DFT results

| crystal | space group | case | method | remark | result | lab value |
|---|---|---|---|---|---|---|
| rhombohedral Sb2SeTe2 | R3m | - | PET-MAD-S 1.6+D3(BJ) (machine-learned potential) | - | formation energy -0.18 eV/atom | - |
| In2TeSe | - | sheet | PBEsol | doubtful | ionization potential 5.71 eV | - |
| rhombohedral ordered Sc0.5In0.5N | R-3m | oxygen dopant on a nitrogen site, on 1 of 14 sublattice sites | SevenNet-l3i5 (machine-learned potential) | - | substitution energy -2.38 eV | - |
| trigonal CuZnSSe | P3m1 | - | PET-OMat-S (machine-learned potential) | - | bulk modulus 67 GPa | - |
| monoclinic In2Y3Al3N8 (indium yttrium aluminum nitride) | Pm | - | PBE | - | mean distance from In to its 4 nearest neighbours 2.181 Å | - |
| rhombohedral K4CdAs2 (potassium cadmium arsenide) | R-3m | - | r2SCAN | - | lattice constant a 5.788 Å; lattice constant c 27.85 Å | a = 5.797, c = 27.724 Å (diffraction) |
| rhombohedral sodium indate | R-3m | - | HSE06 | - | computed band gap 3.55 eV | band gap = 3.9 eV (rhombohedral delafossite, powder, diffuse reflectance spectroscopy) |
| 1T-palladium ditelluride | - | neutral native palladium interstitial, cell size N_atoms = 27 | PBE | - | density of states within about 0.4 eV of the Fermi level 0.474 states/eV per atom | - |
| GaAlAsSb | R3m | - | PET-MAD-S 1.6 (machine-learned potential) | - | lowest optical phonon at the zone centre (negative if imaginary) 60.52 cm⁻¹ | - |
| rhombohedral Y2ScAlO6 (yttrium scandium aluminum oxide) | R-3 | neutral yttrium vacancy defect, cell size N_atoms = 40 | PBEsol | - | computed widest gap near the Fermi level 4.442 eV; computed gap between filled and empty levels 0.000 eV | - |
| Li2ZnGeO4 | C2/m | (010) surface, 5.8 Å film | MACE-MPA-0 (machine-learned potential) | - | surface energy 0.95 J/m2 | - |
| hexagonal MoSeTe | P-6m2 | chromium dopant on a molybdenum site (next to 6 Se), on 1 of 8 sublattice sites | vdW-DF-C09 | doubtful | computed widest gap near the Fermi level 0.216 eV; computed gap between filled and empty levels 0.216 eV | - |
| rhombohedral InGaNAs | R3m | neutral indium vacancy defect, cell size N_atoms = 28 | PBE | - | mean outward shift of the defect site's first shell of neighbours 0.398 Å; largest shift of a host atom 0.404 Å | - |
| hexagonal MoCrS4 (molybdenum chromium sulfide) | P-6m2 | - | LDA | - | computed gap between filled and empty levels 0.162 eV | - |
| CoFe intermetallic | - | thin (110)-oriented layer, approx. thickness 8 Å, Al instead of the outermost Fe | RPBE | - | work function 4.44 eV | - |
| C14 SrMg2 | P63/mmc | (10-10) surface, 11.1 Å film | PBE | - | density of states within about 0.2 eV of the Fermi level 0.901 states/eV per atom | - |
| CoNi2Si6 | I4/mmm | (100) surface, 5.7 Å film | r2SCAN | doubtful: it includes the strain energy of another functional's geometry | surface energy 1.75 J/m2 | - |
| (110) zinc-blende ZnTe surface | - | thickness t = 6.5 Å | PBEsol | doubtful: it includes the strain energy of another functional's geometry | surface energy 0.43 J/m2 | surface energy = 0.56 J/m² ((110) face, fracture energy, fracture experiments) |
| monoclinic In2Ga3AlAs6 (indium gallium aluminum arsenide) | Pm | cadmium dopant on a gallium site (site 1 of 3), on 1 of 6 sublattice sites | r2SCAN+rVV10 | - | computed widest gap near the Fermi level 0.458 eV; computed gap between filled and empty levels 0.000 eV | - |
| (010) orthorhombic ordered PtGe0.5Si0.5 surface | Pmc21 | thickness t = 6.1 Å | PBE | - | work function 4.72 eV | - |
| rhombohedral AuAg intermetallic | R-3m | (11-20) face, thickness t = 7.3 Å | EAM (force field) | - | surface energy 1.14 J/m2 | - |
| cubic Ag4SO | P-43m | - | BLYP | - | volume 24.1 Å³/atom | - |
| monoclinic ScSbSeTe2 | Cm | tin dopant on a scandium site (9-fold site), on 1 of 6 sublattice sites | B3LYP | doubtful | net spin moment of the cell 1 μB | - |
| LuAlO3 | R3c | - | PBE | - | mean electronic relative permittivity 4.111; long-wavelength refractive index (mean over directions) 2.027; birefringence (extraordinary less ordinary index) -0.038 | LuAlO3 (Pnma): refractive index = 1.94 (single crystal, at 365 nm, Ce-activated) |
| stannite Cu2HgGeS4 | I-42m | Ga substituting for Hg, 1 in 4 | LDA | - | computed gap between filled and empty levels 0.000 eV | - |
| hexagonal ordered FeSe0.5Te0.5 | P-6m2 | - | PBE | - | lattice constant a 4.000 Å; lattice constant c 5.053 Å | - |
| rhombohedral Hf2Ti3CN4 | R-3m | neutral nitrogen vacancy defect (next to 6 Ti), cell size N_atoms = 40 | r2SCAN | - | density of states within about 0.4 eV of the Fermi level 0.356 states/eV per atom | - |
| SnGe3S5Se3 | - | atomically thin sheet | HSE06 | doubtful | electron affinity 5.33 eV | - |
| monoclinic Ge6SnC | Cm | - | LAK | doubtful: it includes the strain energy of another functional's geometry | energy of mixing from Ge3Sn and Ge3C in the P3m1 structure 31.66 meV/atom | - |
| PdNiGe2 | Pmn21 | (100) surface, 5.3 Å film | PBE | - | density of states within about 0.2 eV of the Fermi level 0.460 states/eV per atom | - |
| SnPtS2Se2 | C2/m | sheet, 2 layers | r2SCAN+rVV10+SOC | - | computed band gap 0.75 eV | - |
| orthorhombic ordered TiGa0.25Al0.75 | Pmmm | niobium dopant on a titanium site, on 1 of 16 sublattice sites | PBE | - | substitution energy 0.18 eV | - |